First-principles data

PBE run on CdO3Zn2 in P63mc, no. 186 finished: volume = 14 Å³ per atom
PBE run on In2NAs in P-4m2 finished: volume = 22 Å³ per atom
r²SCAN run on marcasite-type ruthenium diphosphide finished: volume = 15 Å³ per atom; vs experiment: volume 14.42 Å³/atom (diffraction)
PBEsol run on C4NbTa2Ti in P2/m, no. 10, -0.75% biaxial strain in the (001) plane finished: volume = 11 Å³ per atom
PBEsol run on cubic potassium metatantalate, -0.8% biaxial strain in the (001) plane finished: volume = 13 Å³ per atom; vs experiment: unstrained KTaO3 (Pm-3m): volume 12.69 Å³/atom (298 K, diffraction)
WC run on α-dilithium oxide finished: volume = 8 Å³ per atom; vs experiment: volume 8.26 Å³/atom (diffraction)
r²SCAN+rVV10 run on O6Pb2SnZr in Fm-3m, no. 225 finished: volume = 14 Å³ per atom
RPBE run on CdGeLa2 in Amm2, no. 38 finished: volume = 31 Å³ per atom
PET-OMat-S (machine-learned potential) run on ordered In0.75Ga0.25P in P-43m, no. 215, -1% biaxial strain in the (001) plane finished: volume = 25 Å³ per atom
SevenNet-0+D3(BJ) (machine-learned potential) run on NaBiSn2O6 in P4/mmm finished: volume = 13 Å³ per atom
PBE+D3(BJ) run on 1T-PtSe2 in P-3m1 finished: volume = 20 Å³ per atom; vs experiment: volume 20.18 Å³/atom (diffraction)
GFN1-xTB (tight binding) run on SnGeSi6 in R3m finished: volume = 23 Å³ per atom
MACE-MPA-0 (machine-learned potential) run on NaO6Si2Ti pyroxene in C2/c, no. 15 finished: volume = 11 Å³ per atom; vs experiment: volume 10.94 Å³/atom (260 K, diffraction)
LDA run on Cd2I3P3Si2 in Cm, no. 8, at 2 GPa finished: volume = 22 Å³ per atom
MACE-MPA-0 (machine-learned potential) run on Sb2S2Te in I41md (remark: doubtful: it relaxed to a cell whose proportions differ from the given one's by over 8%) finished: volume = 35 Å³ per atom
PBEsol run on CaCu2P2 in I4/mmm, no. 139 finished: volume = 15 Å³ per atom
PW91 run on N7Nb5TaTi in I4mm, no. 107, at 2 GPa finished: volume = 11 Å³ per atom
SevenNet-l3i5 (machine-learned potential) run on Ba2BiPbS6 in C2/m finished: volume = 28 Å³ per atom
SevenNet-0+D3(BJ) (machine-learned potential) run on SnO2 (tin(IV) oxide) in P6222, no. 180 finished: volume = 23 Å³ per atom; vs experiment: SnO2 (P42/mnm): volume 11.92 Å³/atom (diffraction)
PBEsol run on Ag3In2Ni3 in R3m, no. 160, at 20 GPa finished: volume = 14 Å³ per atom
PBEsol run on NbO8Zr3 in R-3m, no. 166, at 5 GPa finished: volume = 10 Å³ per atom
GFN1-xTB (tight binding) run on wurtzite aluminum monophosphide in P63mc, no. 186, +1% uniaxial strain along [1-100] finished: volume = 22 Å³ per atom
MACE-MPA-0+D3(BJ) (machine-learned potential) run on YTaO4 in I-4m2 finished: volume = 15 Å³ per atom; vs experiment: YTaO4 (P2/c): volume 12.25 Å³/atom (diffraction)
PBEsol run on ordered Ta0.5Nb0.5Co2 in F-43m, no. 216, spins ferromagnetic finished: volume = 12 Å³ per atom
MACE-MPA-0 (machine-learned potential) run on PbNbO3 in Pm-3m finished: volume = 14 Å³ per atom
PBE run on cubic perovskite monostrontium ruthenate (remark: not the ground state) finished: volume = 12 Å³ per atom; vs experiment: SrRuO3 (Pnma): volume 12.08 Å³/atom (diffraction)
PET-MAD-S 1.6 (machine-learned potential) run on La2Zr2O7 in Fd-3m finished: volume = 14 Å³ per atom; vs experiment: volume 14.35 Å³/atom (diffraction)
PBE run on FeMnNiPt in Pmmm, no. 47, -1.5% uniaxial strain along [100] finished: volume = 13 Å³ per atom
PET-OMat-S (machine-learned potential) run on CsCl-type ruthenium monosilicide, -2% biaxial strain in the (001) plane finished: volume = 12 Å³ per atom
PBEsol run on CaO6PbTi2 in P4mm, no. 99, -2.4% uniaxial strain along [110] finished: volume = 12 Å³ per atom
r²SCAN+rVV10 run on ordered Hf0.5Zr0.5GeO4 in I-4m2, no. 119 finished: volume = 12 Å³ per atom
MACE-MPA-0 (machine-learned potential) run on CSTa2 in Amm2, no. 38, +0.8% biaxial strain in the (001) plane finished: volume = 14 Å³ per atom